First-principles data

revPBE+D3 predicts that Co2 Si1 [Pnma] has a net magnetic moment μ of 0.1 Bohr magnetons per atom.

PBEsol, Reuss's bound, as under hydrostatic pressure gives Ca2 N1 [R-3m] a bulk modulus of 34 GPa. Experimentally, it has a bulk modulus of 45 GPa (synchrotron powder XRD in a diamond-anvil cell at room temperature).

r2SCAN predicts that B4 W1 [P63/mmc] has a bulk modulus of 306 GPa. As measured, B4 W1 (hexagonal hP10, P63/mmc) has a bulk modulus of 262.5 GPa (single crystal, 295 K, single-crystal X-ray diffraction under pressure to 54 GPa).

r²SCANh gives LaOBr [P4/nmm] a calculated smallest direct band-gap energy E_g,dir of 5.17 eV. As measured, it has an optical gap of 5.35 eV (powder, diffuse reflectance edge).

revTPSS predicts that omeiite (OsAs2) [Pnnm] has a formation energy per atom of -0.2 eV atom⁻¹.

BLYP predicts that Ga1 N1 (remark: the highest of several in any direction) has a LO phonon frequency at Γ of 677 cm⁻¹. In the lab, it shows a zone-centre LO phonon of 741 cm⁻¹ (E1, Raman).

r²SCAN+D4 predicts that Cl4 Cs2 Cu1 [Pnma] has a bulk modulus of 15 GPa. In experiments on it, the bulk modulus is 15 GPa.

BLYP predicts that La10OSe14 [I41/acd] has a formation energy per atom of -2.2 eV atom⁻¹.

LAK predicts that weissbergite (TlSbS2) [P-1] (remark: it relaxed far from the starting structure) has an atomic volume of 31 Å³/atom. When TlSbS2 (P-1) is measured, the volume is 26.66 Å³/atom (diffraction).

r²SCANh gives rocksalt AgF [Fm-3m] a cell length a of 4.921 Å. Experimentally, AgF (Fm-3m) has a = 4.92 Å (cF8).

PBE+D3 predicts that eulytine-type Bi4Ge3O12 has an ε_inf of 4.65. Measurements on it find an electronic permittivity of 4.33 (at room temperature, by infrared reflectivity, on a single crystal).

vdW-DF-cx predicts that TiP-type MoC has a rigidity modulus μ of the isotropic aggregate of 145 GPa, a polycrystalline Young's modulus E of 381 GPa, an isotropic Poisson's ratio of 0.319, a stiffness matrix element C11 of 531 GPa, a stiffness matrix element C12 of 170 GPa and a stiffness matrix element C13 of 327 GPa. As measured, MoC (phase not stated) has a Poisson's ratio of 0.2038 (298 K, sample density 7.60 g/cm3, not fully dense).

r²SCAN+D3 predicts that sylvanite (AgAuTe4) (remark: without LO-TO splitting) has a highest-frequency Γ mode without LO–TO splitting of 173 cm⁻¹. As measured, it has a highest zone-centre phonon of 158 cm⁻¹ (300 K, polarized Raman).

BLYP gives Ce6Si4S17 [P-1] a formation energy per atom of -1.5 eV atom⁻¹.

revPBE+D3 gives TmNi2B2C [I4/mmm] an atomic volume of 10 Å³/atom.

optB88-vdW predicts that NaCaB5O6(OH)6·5H2O [P-1] has an atomic volume of 8 Å³/atom. Experimentally, NaCaB5O6(OH)6·5H2O (P-1) has a volume of 8.61 Å³/atom (diffraction).

TASK predicts that rocksalt CaSe [Fm-3m] (based on the r²SCAN-rVV10 crystal structure) has a calculated bandgap energy of 3.4 eV. Experiment gives it a band gap of 3.85 eV.

B3LYP predicts that skutterudite CoAs3 [Im-3] has a calculated bandgap energy of 0.7 eV. Measurements on it find a band gap of 0.25 eV (skutterudite, approximate).

r²SCAN+rVV10 predicts that tetragonal CsAuCl3 perovskite [I4/mmm] has an energy of cohesion of 3.03 eV atom⁻¹.

optB88-vdW predicts that Bi1 I1 Te1 [P3m1] has a calculated bandgap energy of 1.1 eV. In the lab, Bi1 I1 Te1 (P3m1) shows a band gap of 0.36 eV (trigonal polar layered, optical spectroscopy).

PBEsol gives galaxite (MnAl2O4) an atomic volume of 10 Å³/atom.

B3LYP gives Ba5Nb4O15 [P-3m1] (on the r2SCAN structure) a calculated bandgap energy of 4.5 eV. As measured, Ba5Nb4O15 (P-3m1) has a band gap of 3.85 eV (layered perovskite).

BLYP predicts that Eu1 Ir2 Si2 [I4/mmm] has a formation energy per atom of -0.9 eV atom⁻¹.

RPBE gives Mo2 S3 [P21/m] a net magnetic moment μ of 0.0 Bohr magnetons per atom.